Computed values

At the EV93 level, β-trigermanium tetranitride [No. 176] shows a mean high-frequency relative permittivity of 4.789, an isotropically averaged refractive index n(λ → ∞) of 2.188 and a double refraction (ne − no) of 0.032. Experimentally, Ge3N4 (Fd-3m) has a refractive index of 2.4 (Brillouin scattering combined with laser ultrasonics).